Calculated properties

PBEsol gives AlCoNb4W2 (R-3m, No. 166) a density of states within about 0.2 eV of the Fermi energy of 0.683 states/eV per atom, a spin polarisation of the electronic states near the Fermi level of 9.27 % and a maximum spin magnetic moment on a single atom of 1.115 μ_B. GLLB-SC predicts that cubic aluminium arsenide ((001) biaxial strain, ε = -1%) has a theoretical energy gap of 2.40 eV. Experiment gives unstrained AlAs (zinc blende, F-43m) a band gap of 2.1 eV (photoresponse of surface barrier contact). WC gives CrMnNb2 (Fm-3m, No. 225) a density of states within about 0.2 eV of the Fermi energy of 0.812 states/eV per atom and an avg. Fermi velocity vF of 3.928 10⁵ m/s. r²SCAN gives CuS6Y3 (P-1, No. 2) (remark: doubtful: the gap is so narrow that the bands may be inverted) a CBM effective mass of 1.20 m_e. r²SCAN predicts that rhenium triboride (ReB3) (R-3m, No. 166) ((0001) biaxial strain, ε = +1.5%) has a lattice strain perpendicular to the (0001) planes of -1.255 %. PET-OMat-S (machine-learned potential) gives AlCoNiTi (P4/nmm, No. 129) an energy relative to the ordered F-43m structure of 77.05 meV/atom. r²SCAN predicts that AuPd4Sb (R-3m, No. 166) has a crystallographic density Dx of 10.79 g/cm^3, an average nearest-neighbor distance of 2.603 Å, a unit-cell edge length a of 4.392 Å, a unit-cell parameter c of 20.58 Å and a Pd-site bond distance averaged over the first neighbor shell of 2.734 Å. PBEsol predicts that CdMgTe4Zn2 (I-4m2, No. 119) has an average volume per atom of 24.7 Å³/atom. HSEsol predicts that CaFeO6Sc2 (R-3, No. 148) has a theoretical energy gap of 2.87 eV. PET-MAD-S 1.6 (machine-learned potential) predicts that TlNaCdS2 (P2/c) has a lowest zone-center optical phonon frequency (negative if imaginary) of -77.45 cm^-1. PBEsol gives Cr2Fe5Ni (I4/mmm, No. 139) (remark: doubtful) a formation energy from the elements of 0.00 eV per atom. PBEsol+DMFT gives BaIrO6Rh (P312, No. 149) a theoretical energy gap of 0.00 eV. HSE06 gives BMnZn (Cmmm, No. 65) (remark: doubtful: it relaxed to a cell whose proportions differ from the given one's by over 8%) a theoretical energy gap of 0.00 eV. optB88-vdW gives Ge6NbV2 (C222, No. 21) ((010) biaxial strain, ε = -2.25%) a density of states within about 0.2 eV of the Fermi energy of 0.529 states/eV per atom. PBEsol predicts that Cu2Yb (Fd-3m, No. 227) (remark: doubtful: two programs disagree under PBEsol) has a density of states within about 0.2 eV of the Fermi energy of 0.646 states/eV per atom. BLYP gives Al6CoCu3Ni2 (Pm, No. 6) ((001) biaxial strain, ε = +4.5%) a theoretical energy gap of 0.00 eV. PBEsol predicts that Ba2O6SrW (C2/m, No. 12) ((010) biaxial strain, ε = +2.25%) has a strain energy of 8.704 meV/atom and an average in-plane stress (σxx + σyy)/2 (tensile > 0) of 4.043 GPa. r²SCAN gives copper trifluoride (CuF3) (C2/m, No. 12) a magnetic moment of 0.50 μ_B/atom. PET-OMAD-S (machine-learned potential) gives Pb2S3Sn (Pmmn, No. 59) ((001) biaxial strain, ε = -0.5%) a strain energy of 0.593 meV/atom and an average in-plane stress (σxx + σyy)/2 (tensile > 0) of -0.759 GPa. PBEsol predicts that Mn4GaSn3 (R3) has a theoretical energy gap of 0.00 eV. PBEsol gives BiCaLaO6Zr (R3, No. 146) a formation energy from the elements of -2.90 eV per atom. vdW-DF-cx gives CPb2Si5 (P3m1, No. 156) a density of states within about 0.2 eV of the Fermi energy of 0.303 states/eV per atom. HSE06 predicts that Fe2V3 (C2/m, No. 12) has an average volume per atom of 11.7 Å³/atom. r²SCAN predicts that TaN (P-62m) (+3% uniaxial strain along [1-100]) has a mean strain normal to the load axis of -0.734 %.